According to AM05, TiCu3Al8 (C222) (at 3 GPa) has a density of states within about 0.4 eV of the Fermi level of 0.403 states/eV per atom.

At the PET-OMat-S (machine-learned potential) level, GaNa3I4 (I4/mmm) (+3% uniaxial deformation along [110], cell otherwise fixed) shows an energy relative to the unstrained cell of 2.393 meV/atom and a uniaxial stress, positive in tension of 0.690 GPa.

According to hybrid DFT (HSE06), Ti3N4 (Pnma) has a calculated band gap of 0.94 eV. Experiment gives Ti3N4 (phase not stated) an optical gap of 0.93 eV.

At the WC level, FeRh2Al4 (I4/mmm) (remark: doubtful: it includes the strain energy of another functional's geometry) shows a formation energy of -0.69 eV per atom.

According to DFT (r2SCAN), Rb6Fe2O5 (Cm) has a volume of 22.5 Å³ per atom.

At the mBEEF level, MnCu2SeO6 (R3) (on the lattice of MnCu2TeO6) shows a magnetic moment of 0.34 μB per atom.

At the DFT (PBEsol) level, MgCdCoAs2O8 (P1) (+0.8% biaxial strain in the (001) plane) shows a volume of 12.8 Å³ per atom.

At the DFT (PBEsol) level, Pb3Y (Pm-3m) (remark: doubtful) shows a density of states within about 0.2 eV of the Fermi level of 0.541 states/eV per atom and a mean Fermi velocity of 6.070 10⁵ m/s.

At the HSE12 level, V2MnBaK2O8 (P-3m1) shows a calculated band gap of 4.49 eV.

According to r2SCAN+rVV10, PtHf3Se7Te (P3m1) has a volume of 25.2 Å³ per atom.

At the mBJ level, CuAcF6 (R-3m) (remark: not the ground state) shows a magnetic moment of 0.25 μB per atom.

According to DFT (r2SCAN), YC12 (Fm-3m) (at the lattice parameters of YB12) has a density of states within about 0.4 eV of the Fermi level of 0.333 states/eV per atom.

According to DFT (PBEsol), AuAg2Sn4 (C2/m) has a density of states within about 0.2 eV of the Fermi level of 0.390 states/eV per atom.

At the DFT (r2SCAN) level, β1-AlCu3 (uniaxial [111] strain of -0.5%) shows a volume of 12.1 Å³ per atom.

At the hybrid DFT (HSE06) level, RuCr2TiC2 (P63/mmc) (remark: doubtful: the cells may be in different spin or electronic states, so their differences needn't come from the stated change) shows a density of states within about 0.4 eV of the Fermi level of 0.600 states/eV per atom.

At the DFT (PBEsol) level, Sc2GeSe4 (P-1) shows a calculated band gap of 0.20 eV.

At the PET-OMat-S+D3(BJ) (machine-learned potential) level, CuAgSbO3 (Pc) (at 2.5 GPa) shows a volume of 12.8 Å³ per atom.

According to DFT (r2SCAN), L10 MnPt (uniaxial [100] strain of +0.75%) has a calculated band gap of 0.00 eV. As measured, unstrained MnPt (P4/mmm) has a band gap of 0 eV (metallic, no gap).

At the DFT (PBEsol) level, Sc3PtCu2Al3 (P-62m) shows a formation energy of -0.67 eV per atom.

According to DFT (PBEsol), A15 PtMo3 (Pm-3n) has a volume of 15.2 Å³ per atom. As measured, PtMo3 (Pm-3n) has a volume of 15.50 Å³/atom (diffraction).

According to DFT (r2SCAN), La12PdAuIn4 (P-62m) has a lattice constant a of 9.093 Å, a lattice constant c of 8.058 Å, a density of 6.992 g/cm³ and a mean distance to the nearest neighbour of 3.234 Å.

According to mBEEF, CaBPO5 (P3221) has a formation energy of -2.97 eV per atom.

According to DFT (PBEsol), CdHgAgSiS4 (I-4) has a formation energy of -0.32 eV per atom.

According to OFR2, NiPdNa2H6 (P-3m1) has a formation energy of -0.20 eV per atom.

At the PET-OMAD-S (machine-learned potential) level, BiBa2I (R-3m) shows a volume of 45.0 Å³ per atom.

According to SCAN, In2YLaO6 (P4/mmm) (remark: doubtful) has a hole mass (harmonic mean over directions) of 0.647 m_e.

According to DFT (PBEsol), NbBi2LiO6 (R3) (R3-ordered, unlike-pair fraction 40%) (remark: doubtful: a label or description may not fit the structure that was computed) has a median energy of the optical transitions of 5.482 eV and an energy relative to the R3 order with 71% unlike pairs of 68.53 meV/atom.

According to DFT (PBEsol), Co3Ru6Mo (P3m1) (biaxially strained by +1% in the (10-10) plane) has a magnetic moment of 0.38 μB per atom.

According to rSCAN, Pt4Co5 (I4/mmm) has a magnetic moment of 1.27 μB per atom.

According to hybrid DFT (HSE06), Ga2ZnIr2Co2Fe (Fmm2) (remark: doubtful: it includes the strain energy of another functional's geometry) has a formation energy of -0.42 eV per atom.

At the hybrid DFT (HSE06) level, PtCoRuV (Pmmm) shows a transverse speed of sound in a polycrystal of 3.746 km/s and an elastic Debye temperature of 530.5 K.

According to optPBE-vdW, Ta3Pb3C4Ge2 (Pmm2) has a density of states within about 0.4 eV of the Fermi level of 0.537 states/eV per atom.